Simulation summary

DFT-PBEsol run on rhombohedral AgAuBr6 [R-3] finished: volume = 28.0 Å³/atom
DFT (LDA) run on monoclinic AlBN2 [Pm], -1.5% biaxial strain in the (100) plane finished: volume = 9.0 Å³/atom
DFT-HSE06 run on elpasolite CuNaK2F6 finished: volume = 14.1 Å³/atom
SCAN+rVV10 run on rhombohedral Co3RuSc2 [R-3m] finished: volume = 14.1 Å³/atom
DFT-r2SCAN run on cubic SnPt2Y [Fm-3m] finished: volume = 19.5 Å³/atom
DFT-r2SCAN run on rhombohedral Co2LaSi [R-3m] finished: volume = 17.2 Å³/atom
DFT-HSE06 run on orthorhombic AgCuY2Sr2Se6 [Amm2] finished: volume = 25.2 Å³/atom
HSE06+D3(BJ) run on orthorhombic SiS2 [Ibam], at 6 GPa finished: volume = 19.0 Å³/atom [measured: SiS2 (I-42d) at ambient pressure: volume = 21.34 Å³/atom (diffraction)]
r2SCAN+SOC run on tetragonal ordered Ba0.25Sr0.75ClBr [I4mm] finished: volume = 32.3 Å³/atom
optPBE-vdW run on orthorhombic WOCl3 [Cmcm] finished: volume = 23.2 Å³/atom
HSE06+D3(BJ) run on 2H-TaS2, +1.5% biaxial strain in the (0001) plane finished: volume = 18.5 Å³/atom [measured: unstrained TaS2 (P63/mmc): volume = 19.18 Å³/atom (diffraction)]
PET-OMat-S+D3(BJ) (machine-learned potential) run on monoclinic ordered GaI0.5Br1.5 [Cm] finished: volume = 35.3 Å³/atom
r2SCAN+SOC run on stannite-type HgCu2GeS4, +1% biaxial strain in the (110) plane finished: volume = 20.1 Å³/atom [measured: unstrained HgCu2GeS4 (I-42m): volume = 19.84 Å³/atom (diffraction)]
DFT-r2SCAN run on orthorhombic B2PAs [Pmc2_1], +2.4% biaxial strain in the (001) plane finished: volume = 13.2 Å³/atom
DFT (LDA) run on monoclinic AlGa2SbTe3 [Cm] finished: volume = 29.6 Å³/atom
SCAN+rVV10 run on rhombohedral ordered Cd0.25Zn0.75Se0.5Te0.5 [R3m] finished: volume = 26.5 Å³/atom
PET-MAD-S 1.6 (machine-learned potential) run on monoclinic PbGe3O8 [P2/m] finished: volume = 10.4 Å³/atom
rev-vdW-DF2 run on tetragonal Ir2FeTa [I-4m2] (remark: not the ground state) finished: volume = 14.2 Å³/atom
DFT-HSE06 run on tetragonal Zn2AgMgSe4 [I-42m] finished: volume = 24.7 Å³/atom
r2SCAN+SOC run on orthorhombic InAu2Ba2 [Immm] finished: volume = 30.7 Å³/atom
DFT-HSE06 run on Ti4ZrRh [P4/mmm] finished: volume = 17.2 Å³/atom
DFT-PBEsol run on monoclinic MoZnO4 [P2_1/c], -1% biaxial strain in the (001) plane finished: volume = 25.8 Å³/atom [measured: unstrained MoZnO4 (P-1): volume = 14.27 Å³/atom (diffraction)]
DFT (LDA) run on monoclinic AgAsO3 [C2/m] finished: volume = 11.8 Å³/atom [measured: AgAsO3 (Pca21): volume = 13.57 Å³/atom (diffraction)]
DFT-PBEsol run on Ba2Cu3AgO4 [C2/m] finished: volume = 16.5 Å³/atom
TM run on Mg3Zn2Se5 [I-4m2] finished: volume = 24.5 Å³/atom
HSE06+D3(BJ) run on rhombohedral ZrHf2Se6 [R-3] finished: volume = 23.7 Å³/atom
DFT-HSE06 run on rhombohedral AlIrF6 [R-3] finished: volume = 11.8 Å³/atom
PET-OMat-S+D3(BJ) (machine-learned potential) run on tetragonal ZnCu2GeTe4 [I-42m] finished: volume = 26.7 Å³/atom
vdW-DF3-opt2 run on Cu2CdGeSe3Te [Cm], -1% uniaxial strain along [010] finished: volume = 24.5 Å³/atom
rVV10 run on rhombohedral PtSnHfSe6 [R3], -2.4% biaxial strain in the (0001) plane finished: volume = 25.0 Å³/atom
DFT-r2SCAN run on monoclinic GaCsSe2 [C2/c] finished: volume = 35.0 Å³/atom
HISS run on monoclinic BiTlAlAsTe4 [P2/m] finished: volume = 30.5 Å³/atom